First-principles data

When the (111) surface of YSn3 (Pm-3m) (5.3 Å film) is calculated with RPBE (remark: doubtful), the work function φ is 3.7 eV.

In experiments on GaTe (C2/m), the ionisation energy is 4.95 eV. We ran r²SCAN+D3(BJ) on a 2D sheet of alpha-gallium monotelluride (1 layer) and found that its ionization potential (IP) is 5.2 eV.

We ran PBEsol on a neutral O vacancy (site 2 of 4) in YScSi2O7 (C2) (33-atom cell, from the pure elements) and found that its formation enthalpy is 6.1 eV.

We ran PBEsol on the (10-11) surface of PtTe (R-3m) (6.8 Å film) and found that its work function φ is 4.4 eV.

When 1T-platinum(IV) selenide (P3̄m1) is calculated with SevenNet-0 (machine-learned potential) (remark: doubtful: it includes the strain energy of another functional's geometry), the formation energy is -0.4 eV per atom.

When a 2D sheet of TaMoSe₄ (Cm) (1 layer) is calculated with PBE (remark: doubtful: it includes the strain energy of another functional's geometry), the energy of cleavage is -0.1 J/m2.

Experimentally, CeS (phase not stated) has a work function of 3.95 eV (1700 K, thermionic emission). When the (110) surface of CeS (Fm-3m) (7.9 Å film) is calculated with WC, the work function φ is 2.2 eV.

Experiment gives Ni (P63/mmc) a = 2.5, c = 4.09 Å (hexagonal, condensed from nickel vapour). Experiment gives Ni (α) a density of 8.9 g/cm³ (293 K). When hcp Ni (P63/mmc) is calculated with PBEsol, the unit-cell parameter a is 2.447 Å, the c is 4.014 Å, the mass density is 9.363 g/cm^3, the mean distance to the closest neighbouring atom is 2.447 Å and the shortest nearest-neighbor distance is 2.447 Å.

When CsHfBr₃ (P6₃/mmc) is calculated with PET-OMat-S (machine-learned potential), the bulk modulus B is 15 GPa.

When the (0001) surface plane of germanium (Ge) (P6₃/mmc) (17.4 Å film) is calculated with PBEsol, the mean distance to the closest neighbouring atom is 2.869 Å, the extent of the slab's atomic coordinates along the surface normal is 14.18 Å and the shortest nearest-neighbor distance is 2.806 Å.

We ran r2SCAN on the (101̄0) surface plane of potassium aluminium molybdate (KAlMo₂O₈) (P3̄m1) (4.9 Å film) and found that its surface energy γ is 2.3 J/m2.

We ran r2SCAN on MnFe₂Co₂Ni₇ (P2/m) and found that its mass density is 8.765 g/cm^3, its mean distance to the closest neighbouring atom is 2.462 Å, its unit-cell parameter a is 4.999 Å, its unit cell dimension b is 3.519 Å, its c is 7.850 Å and its conventional unit cell angle β is 107.5 °.

In the lab, the (110) surface of GaP (F-43m) shows an electron affinity of 3.74 eV ((110) face, photoemission ionisation energy less the band gap). We ran rSCAN on the (110) surface plane of zinc-blende gallium monophosphide (F4̄3m) (9.6 Å film) and found that its electron affinity χ is 4.4 eV.

When the (11-20) surface of CuPt-ordered InGaP2 (R3m) (4.1 Å film) is calculated with PBEsol (remark: doubtful: it includes the strain energy of another functional's geometry), the surface energy γ is 0.6 J/m2.

When Nb₃BC (Pmc2₁) is calculated with SCAN (remark: doubtful: it includes the strain energy of another functional's geometry), the enthalpy of mixing ΔH_mix from the P4/mbm end members Nb₃B₂ and Nb₃C₂ is -8.601 meV per atom.

When Fe2O3 (α, corundum, R-3c) is measured, the ordered moment is 5 μB (for Fe, approximate, neutron diffraction). When Fe2O3 (R-3c) is calculated with PBEsol, the D(E) averaged from about 0.2 eV below to about 0.2 eV above EF is 0.777 states/eV per atom, the spin polarisation in the vicinity of the Fermi level is -99.05 % and the largest atomic spin magnetic moment is 0.854 Bohr magnetons.

When WMoTe4 (P-6m2) is calculated with HSE06@PBE, the calculated maximum gap around the Fermi energy is 1.154 eV and the calculated ε(lowest unoccupied) − ε(highest occupied) is 1.154 eV.

Experimentally, MgC2 (I4/mmm) has c = 5.03 Å (CaC2 type). Experimentally, MgC2 (tetragonal, P42/mnm) has a density of 2.1 g/cm³. When magnesium dicarbide (MgC₂) (I4/mmm) is calculated with r2SCAN, the unit-cell parameter a is 3.603 Å, the c is 5.626 Å, the mass density is 2.197 g/cm^3, the mean distance to the closest neighbouring atom is 1.564 Å and the shortest nearest-neighbor distance is 1.252 Å.

We ran PBE+D3(BJ) on a slab cut parallel to the (001) plane of copper (Cu) (about 7 Å thick, with Sb for the outermost Cu) and found that its work function φ is 3.1 eV.

We ran r2SCAN on Zn_{Ni} in PtNiCu₆ (P4/mmm) (1 in 4) and found that its D(E) averaged from about 0.4 eV below to about 0.4 eV above EF is 0.378 states/eV per atom.

We ran WC on Ta₂TiC₃ (Immm) and found that its D(E) averaged from about 0.2 eV below to about 0.2 eV above EF is 0.311 states/eV per atom.

We ran r2SCAN on the (0001) surface plane of hexagonal tungsten silicide (P6₂22) (11.0 Å film) and found that its mean distance to the closest neighbouring atom is 2.496 Å, its extent of the slab's atomic coordinates along the surface normal is 8.938 Å and its shortest nearest-neighbor distance is 2.429 Å.

We ran PBE on the (110) surface of NiFe (P4/nmm) (5.3 Å film) and found that its surface energy γ is 2.3 J/m2.

When Ti₂Al₅ (R3̄m) is calculated with MACE-MPA-0 (machine-learned potential), the VRH shear modulus G is 29.54 GPa, the Young's modulus (Voigt–Reuss–Hill average) is 80.18 GPa, the elastic tensor component C11 is 128.7 GPa, the elastic tensor component C12 is 76.36 GPa, the elastic tensor component C13 is 68.74 GPa and the elastic tensor component C33 is 158.2 GPa.